First-principles data

Mg4FeRh5 in P4/mmm
functional: PBEsol
lattice parameter a: 3.052 Å
cell parameter along the c axis: 15.33 Å

Sc-Mn-Al compound Sc4MnAl3 in P4/mmm
functional: r²SCAN
lattice parameter a: 3.383 Å
cell parameter along the c axis: 13.46 Å
calculated density: 3.403 g/cm3
average distance from each atom to its closest neighbor: 2.919 Å
mean bond length at the Mn site for 8-fold coordination: 2.896 Å

GaAl5N5P in Cm, O substituting for N (site 2 of 5), 1 in 15
functional: r²SCAN
lattice parameter a: 11.91 Å
lattice parameter b: 3.246 Å
cell parameter along the c axis: 7.756 Å
doped-site bond distance d_avg, averaged over the 4 nearest neighbours: 1.999 Å
ΔV_atom/V_atom: 0.802 %

Sn3Ge4Si5 in Cm
functional: r²SCAN
lattice parameter a: 21.30 Å
lattice parameter b: 4.070 Å
cell parameter along the c axis: 6.742 Å

Zn2STe in R3m
functional: r²SCAN
lattice parameter a: 4.075 Å
cell parameter along the c axis: 39.96 Å

GeS in R3m, phosphorus incorporated on the sulfur sublattice, 1 in 16
functional: PBEsol
lattice parameter a: 3.723 Å
cell parameter along the c axis: 9.502 Å
doped-site bond distance d_avg, averaged over the 6 nearest neighbours: 2.597 Å
ΔV_atom/V_atom: -1.070 %

Fe2Pt in Fd-3m
functional: r²SCAN
lattice parameter a: 6.777 Å

Fe-Ga-Al compound Fe5Ga2Al in I4/mmm, tin incorporated on the gallium sublattice, 25% Sn
functional: PBEsol
lattice parameter a: 4.106 Å
cell parameter along the c axis: 11.23 Å
doped-site bond distance d_avg, averaged over the 14 nearest neighbours: 2.697 Å
ΔV_atom/V_atom: 3.001 %

silver bismuth telluride Ag3BiTe4 in C2/m, sulfur incorporated on the tellurium sublattice (next to 4 Ag and 2 Bi), 1 in 12
functional: r²SCAN
lattice parameter a: 11.75 Å
lattice parameter b: 8.476 Å
cell parameter along the c axis: 4.374 Å
doped-site bond distance d_avg, averaged over the 6 nearest neighbours: 2.852 Å
ΔV_atom/V_atom: -2.481 %

calcium cobalt copper oxide CaCo4Cu3O12 in Im-3, nickel incorporated on the cobalt sublattice, 1 in 8
functional: r²SCAN
lattice parameter a: 7.145 Å
doped-site bond distance d_avg, averaged over the 6 nearest neighbours: 1.971 Å
ΔV_atom/V_atom: 0.128 %

Ti5Ge3 in P-31m
functional: r²SCAN
lattice parameter a: 7.549 Å
cell parameter along the c axis: 5.195 Å

AlGaBAs3 in Imm2
functional: HSE06
lattice parameter a: 5.325 Å
lattice parameter b: 16.55 Å
cell parameter along the c axis: 3.758 Å
calculated density: 4.704 g/cm3
average distance from each atom to its closest neighbor: 2.298 Å
mean bond length at the As site for 4-fold coordination: 2.338 Å

La-Ir-Ga compound LaIr2Ga2 in I4/mmm
functional: r²SCAN
lattice parameter a: 4.305 Å
cell parameter along the c axis: 10.16 Å

Heusler SnPd2Sc
functional: r²SCAN
lattice parameter a: 6.539 Å
calculated density: 8.943 g/cm3
average distance from each atom to its closest neighbor: 2.832 Å
shortest interatomic distance: 2.832 Å
experimental value: a = 6.502 Å (polycrystal, powder X-ray diffraction)

V2Si2O7 in C2/m, gallium incorporated on the silicon sublattice, 1 in 6
functional: r²SCAN
lattice parameter a: 6.084 Å
lattice parameter b: 8.311 Å
cell parameter along the c axis: 4.772 Å
doped-site bond distance d_avg, averaged over the 4 nearest neighbours: 1.841 Å
ΔV_atom/V_atom: 0.079 %

Sc4C2SbP in P-6m2
functional: r²SCAN
lattice parameter a: 3.420 Å
cell parameter along the c axis: 13.41 Å